Lattice constant a: theory against experiment

K3B2Nb3O12 (P-62m): measured: 8.779 Å (diffraction) | calculated: DFT-PBE 8.893 Å; DFT-r2SCAN 8.828 Å
MgPrGa (P-62m): measured: 7.479 Å (diffraction) | calculated: DFT-PBEsol 7.335 Å
ReNCl4 (I4): measured: 8.267 Å (crystal structure determination) | calculated: rev-vdW-DF2 8.208 Å; r²SCAN+rVV10 8.185 Å
CaAl2B2O7 (R-3c): measured: 4.81 Å (single crystal, single-crystal X-ray diffraction) | calculated: DFT-r2SCAN 4.829 Å